r2SCAN predicts that La₃Pd₂Rh₇ [R3̄m, #166] has an average interband ε_2 from 800 to 2500 nm of 54.2, an average C_abs/V of a small sphere in water (λ = 700–1350 nm) of 3.7 μm² per μm³ and an average C_abs/V of a small sphere in water (λ = 400–700 nm) of 13.0 μm² per μm³. Miller's rule for second-harmonic generation (r2SCAN's χ⁽²⁾, scaled to HSE06's gap) predicts that Cs₃Ta(O₂)₄ (cesium tetraperoxotantalate) [I4̄2m, #121] has an effective nonlinear coefficient d_eff at 1064 nm in the optimum phase-matching direction of 0.00 pm/V. r2SCAN gives Ba₂Lu₂O₅ [Ima2, #46] a κ_L along a at 300 K (BTE, r2SCAN) of 2.46 W/mK, a lattice thermal conductivity along the b axis at 300 K (BTE, r2SCAN) of 2.56 W/mK, a κ_ph ∥ c (300 K, BTE, r2SCAN) of 2.68 W/mK, a phonon MFP at 50% of cumulative κ_L at 300 K from the Boltzmann transport equation with r2SCAN of 47.3 nm, a r2SCAN-BTE orientationally averaged lattice thermal conductivity at 300 K in the isotopically pure limit of 2.57 W/mK and a four-phonon contribution to the total scattering rate of heat-carrying phonons at 300 K (BTE, r2SCAN) of 8.7 %. r2SCAN+rVV10 predicts that tetragonal barium peroxide has a ΔH_f of -2.17 eV atom⁻¹. When BaO2 (I4/mmm) is measured, the formation enthalpy is -629.09 kJ/mol, or -2.1734 eV/atom (298 K). r2SCAN gives ZnIn2SnO6 [R3] a κ_L along a at 300 K (BTE, r2SCAN) of 7.03 W/mK, a lattice thermal conductivity along the b axis at 300 K (BTE, r2SCAN) of 7.03 W/mK, a κ_ph ∥ c (300 K, BTE, r2SCAN) of 6.70 W/mK, a phonon MFP at 50% of cumulative κ_L at 300 K from the Boltzmann transport equation with r2SCAN of 57.3 nm, a r2SCAN-BTE orientationally averaged lattice thermal conductivity at 300 K in the isotopically pure limit of 6.97 W/mK and a four-phonon contribution to the total scattering rate of heat-carrying phonons at 300 K (BTE, r2SCAN) of 9.0 %. r2SCAN, harmonic predicts that CaPd4Ge2 [P42/mnm] (element: Pd) has a lowest Γ-point optical phonon frequency (r2SCAN, negative if imaginary) of 75 cm-1, a frequency of the top phonon branch at Γ at the r2SCAN level, ignoring LO-TO splitting of 226 cm-1, an ω_min at cell-doubling q-points (r2SCAN, negative if imaginary) of 44 cm-1, a r2SCAN most negative phonon frequency (0 if no imaginary modes) of 0 cm-1, an ω_max (r2SCAN) of 237 cm-1 and a mean vibrational frequency from the r²SCAN functional of 145 cm-1. HSE06 predicts that ordered CdSnAs₀.₅P₁.₅ [C2, #5] has a calculated minimum direct band gap of 0.92 eV, a volumetric mass density of 5.00 g/cm3 and an energy above the convex hull of competing phases of 3 meV per atom. r2SCAN gives Nb₃O [R3̄c, #167] a cell volume per atom of 14.9 A^3/atom. G₀W₀@r2SCAN, with spin-orbit coupling where it matters, at 300 K gives InKTe₂ [I4/mcm, #140] a p-type DOS effective mass m_d* at the G₀W₀ level of 2.23 m0. r2SCAN+U gives Au₃O₈V₂ [P1̄, #2] a shear elastic modulus of 23 GPa and a modulus of elasticity of 60 GPa. Boltzmann equation in the hybrid HSE06 gives F₃LiV [R3c, #161] (temperature: 300) an average phonon linewidth as a percentage of frequency at 300 K from a BTE calculation at the HSE06 level of 4.44 % and a fractional contribution of the wave-like channel to κ_ph at T = 300 K (BTE, HSE06 force constants) of 19.59 %. r2SCAN gives B₂Co₃Sm [P6/mmm, #191] (remark: 4f moments left out) a net magnetization of 0.00 Bohr magnetons per atom. Experimentally, it has a saturation moment per atom of 0.03 μB (powder, 4.2 K, magnetization in fields to 5 T).